Calculated properties

Compound	Symmetry	System	Functional	Remark	Result	observed
Sr₃Mg₃In₂Ga	P-62m	-	DFT-HSE06	-	computed band gap 0.00 eV	-
TiMnIrGe	F-43m	-	DFT (LDA)	-	bulk modulus 260 GPa	-
Rh5PtNi4	P3m1	-1.2% uniaxial strain along [0001]	DFT-HSE06	doubtful: the cells may be in different spin or electronic states, so their differences needn't come from the stated change	density of states within about 0.2 eV of the Fermi level 0.474 states/eV per atom; spin polarisation near the Fermi level 6.84 %; largest spin moment on one atom 1.258 μB; energy relative to the unstrained cell 0.494 meV/atom	-
Hg₄SSe₂Te	R3m	(10-10) in-plane biaxial strain of -0.75%	Stillinger-Weber (force field)	-	volume 28.4 Å³/atom	-
NaAgTa₂N₄	P1	at 8 GPa	DFT-HSE06	-	computed smallest direct gap 2.790 eV	-
Co₃AlCu₃	Imm2	-	PET-OMat-S (machine-learned potential)	-	lowest optical phonon at the zone centre (negative if imaginary) 72.76 cm⁻¹	-
MnAu₈Cu₂	C2/m	(100) in-plane biaxial strain of -0.75%	HSEsol	-	magnetic moment 0.41 μB/atom	-
15R-zinc sulphide	R3m	+1.5% [0001] uniaxial strain, lateral dimensions fixed	DFT-r2SCAN	-	hole mass (harmonic mean over directions) 0.477 m_e; energy relative to the unstrained cell 1.879 meV/atom; uniaxial stress, positive in tension 2.229 GPa	unstrained ZnS (phase not stated): hole mass = 0.58 m_e
Sc₂HfAs₃	I4/mmm	-	DFT-HSE06	doubtful: it includes the strain energy of another functional's geometry	formation energy -1.47 eV/atom	-
HfTaTeSSe₂	Pm	-	r2SCAN+rVV10	-	shortest distance from Ta to its first shell of neighbours 2.494 Å; longest distance from Ta to its first shell of neighbours 2.795 Å	-
VMnGaC	P-6m2	-	DFT-PBEsol	-	volume 11.2 Å³/atom	-
SiO₂ (silica)	Cc	-	DFT-HSE06	-	volume 15.7 Å³/atom	volume = 14.65 Å³/atom (diffraction)